{"formula": "4H-SiC", "sg": "P63mc", "case": "(10-10) surface, 5.3 Å film, hydrogen-capped", "observed": "bulk SiC (4H, P63mc): band gap 3.2 eV (scanning tunnelling spectroscopy)", "xc": "HSE06@PBE", "theoretical band gap [eV]": 4.21}